Calculated properties

| Compound | Symmetry | Case | Functional | Result | lab value |
|---|---|---|---|---|---|
| SnMnO3 | R-3 | keeping the MnGeO3 lattice | PBE | largest spin moment on one atom 4.688 μB | - |
| Co3Li4OF8 | Cm | (100)-plane biaxial strain: -1% | r2SCAN | largest spin moment on one atom 2.619 μB; energy relative to the unstrained cell 1.148 meV/atom; mean in-plane stress, positive in tension -1.981 GPa | - |
| K3MnPb4 | Pmmn | - | PBE | largest spin moment on one atom 3.970 μB | - |
| cubic Cr2CuO4 | - | - | HSE06 | largest spin moment on one atom 2.381 μB | Cr2CuO4 (Fddd): ordered moment = 2.61 μB (for Cr, 2 K, neutron powder diffraction) |
| CoMgNa2F7 | Imma | - | r2SCAN | largest spin moment on one atom 3.250 μB | - |
| Fe4CaBaO7 | Cc | - | PBE+U | largest spin moment on one atom 4.160 μB | - |
| Cr2IBr5 | - | sheet, +2% biaxial strain in its plane | PBE | largest spin moment on one atom 2.759 μB | - |
| Co2MgO3 | Immm | - | PBE+U | largest spin moment on one atom 2.640 μB | - |
| SrCr2SnO6 | Amm2 | - | r2SCAN | largest spin moment on one atom 2.640 μB | - |
| VNbO4 | Cmmm | -4.5% uniaxial strain along [100] | HSE06 | largest spin moment on one atom 1.479 μB | - |
| Li3CuF6 | R-3 | - | HSE06 | largest spin moment on one atom 1.200 μB | - |
| NdBa2SbO6 | R-3 | -2.4% uniaxial deformation along [0001] | PBE | largest spin moment on one atom 2.969 μB | - |
| Ga2FeTe4 | P-42m | - | PBE | largest spin moment on one atom 3.094 μB | - |
| MnCaCO4 | Ccc2 | - | PBE+U | largest spin moment on one atom 4.490 μB | - |
| Cr13Lu3B2 | P6/mmm | - | PBE | largest spin moment on one atom 0.000 μB | - |
| InAg5Cr4 | P4/mmm | - | PBE | largest spin moment on one atom 3.680 μB | - |
| Sr4NiMoO8 | Cmmm | - | r2SCAN | largest spin moment on one atom 1.670 μB | - |
| MnLu3O6 | Cmc2_1 | - | PBE+U | largest spin moment on one atom 3.800 μB | - |
| Sr2SbCoO5 | Ima2 | - | r2SCAN | largest spin moment on one atom 2.540 μB | - |
| MoK4CO6 | C2 | - | r2SCAN | largest spin moment on one atom 0.874 μB | - |
| VLi8O6 | R-3 | - | PBE+U | largest spin moment on one atom 1.115 μB | - |
| V3Ti5Li4O16 | Cm | - | r2SCAN | largest spin moment on one atom 2.230 μB | - |
| MnGe3S2Se2 | Imm2 | (001)-plane biaxial strain: +3% | PBE | largest spin moment on one atom 4.340 μB; energy relative to the unstrained cell 16.02 meV/atom; mean in-plane stress, positive in tension 3.911 GPa | - |
| Nb2GdRbO7 | P4/mmm | - | PBE+U | largest spin moment on one atom 6.840 μB | - |